First-principles data

We ran r²SCAN+rVV10 on the Y2Sc2O (110) surface [P4/mmm] and found that its γ_surf is 1.3 J/m².

When Zr4O6(OH)4·H2O [C2/c] is calculated with HSE06, the calculated min. direct gap is 5.63 eV.

When Mg2ZnS3 [Cc] is calculated with r2SCAN, the net spin moment is 0.0 μB per atom.

We ran r2SCAN on Ca2VSbO6 [Cmc2_1] and found that its crystallographic density Dx is 3.92 g cm⁻³, its energy relative to competing phases is -6 meV atom⁻¹ and its atomization energy per atom is 5.56 eV per atom.

When the W2NiRu (010) surface [Cmcm] (NM calculation) is calculated with r2SCAN, the γ_surf is 2.5 J/m².

We ran HSE06 on LaBiOSe2 [P4/nmm] and found that its calculated min. direct gap is 1.03 eV and its bandgap calculated with spin–orbit coupling (SOC) is 0.44 eV.

When LaPd5Hg4 [Cmmm] is calculated with r2SCAN, the average volume per atom is 19 Å^3/atom.

When Li2Hf4Sb4ON [P2/m] is calculated with r2SCAN, the heat of formation is -0.9 eV per atom.

We ran HSE06 on Li3YN2 [P-3m1] and found that its calculated electronic band gap is 2.6 eV.

When Ni2CoSi [P4/mmm] is calculated with r2SCAN, the average volume per atom is 10 Å^3/atom.

When Ba2Ca13Ti15Tc2O48 [P1] is calculated with r2SCAN, the average volume per atom is 11 Å^3/atom.

When the HfTiF6 (100) surface [Fm-3m] (slab: large) is calculated with the study of adsorption in HSE06+D4 (starting from r²SCAN's structures), the hydrogen adsorption energy E_ads at the HSE06-D4 level is 0.22 eV.

When Cs10Ge4Te3 [P-42m] is calculated with HSE06, the calculated min. direct gap is 1.68 eV and the bandgap calculated with spin–orbit coupling (SOC) is 1.65 eV.

When SiB6CP6 [R3m] is calculated with r²SCAN+rVV10, the G-modulus is 174 GPa and the E-modulus is 393 GPa.

We ran r²SCAN+rVV10 on Y7Te8I5 [P1] and found that its G-modulus is 17 GPa and its E-modulus is 42 GPa.

We ran r2SCAN on Ni4O3 [P4/mmm] and found that its heat of formation is -0.9 eV per atom.

We ran r2SCAN on the PdGa5Al3O14 (010) surface [Cm] and found that its γ_surf is 2.0 J/m².

When MgZn2O3 [Cmc2_1] is calculated with r2SCAN, the heat of formation is -2.1 eV per atom.

We ran r2SCAN on InGaN2 [C222] and found that its average volume per atom is 13 Å^3/atom.

We ran r2SCAN on the (131) surface of Zr6C2N [C2/m] and found that its work function φ is 3.6 eV.

When AgTe5 [Cmcm] is calculated with r²SCAN+D4, the G-modulus is 12 GPa and the E-modulus is 34 GPa.

We ran r2SCAN on the Mg5PtV12O36 (20-1) surface [P-1] (remark: perhaps lowered by a distortion) and found that its γ_surf is 0.9 J/m².

When Mg2CdS3 [Fdd2] is calculated with derived from HSE06, and from the study of doping limits (r²SCAN, against HSE06's band edges), the separation of the n-type and p-type Fermi-level pinning energies is 3.40 eV.

We ran HSE06 on B2SeS [P2_1/m] and found that its heat of formation is -0.3 eV per atom.

In the lab, GaAl3O6 (alloy, R-3c) shows a band gap of 7.88 eV (film, XPS energy-loss onset). When GaAl3O6 [R3] is calculated with HSEsol, the calculated min. direct gap is 7.11 eV, the bandgap calculated with spin–orbit coupling (SOC) is 7.03 eV, the crystallographic density Dx is 4.77 g cm⁻³ and the energy relative to competing phases is 8 meV atom⁻¹.

When GeC11F24 [P1] (NM calculation) is calculated with rev-vdW-DF2, the heat of formation is -1.2 eV per atom.

We ran r²SCAN, from the Fermi surface on Co3RuAl4 [R-3m] and found that its average plasma frequency ωp is 4.43 eV.

We ran r2SCAN on rubidium metatitanate (Rb2TiO3) [Cmce] and found that its net spin moment is 0.0 μB per atom.

When ZrMo3N6 [P6_3/mcm] is calculated with PBEsol, the crystallographic density Dx is 7.51 g cm⁻³, the energy relative to competing phases is 16 meV atom⁻¹ and the electronic density of states at the Fermi level N(EF) is 0.36 per eV per atom.

We ran r²SCAN+rVV10 on the half-Heusler LiCdP (111) surface (remark: may be polar) and found that its γ_surf is 0.8 J/m².

We ran r2SCAN on Y3SnN [P6_3/mmc] and found that its crystallographic density Dx is 5.86 g cm⁻³, its energy relative to competing phases is 72 meV atom⁻¹, its atomization energy per atom is 5.26 eV per atom and its electronic density of states at the Fermi level N(EF) is 0.50 per eV per atom.

When BiAsO3 [P2_1/m] is calculated with G0W0 with spin-orbit coupling, the calculated electronic band gap is 3.2 eV.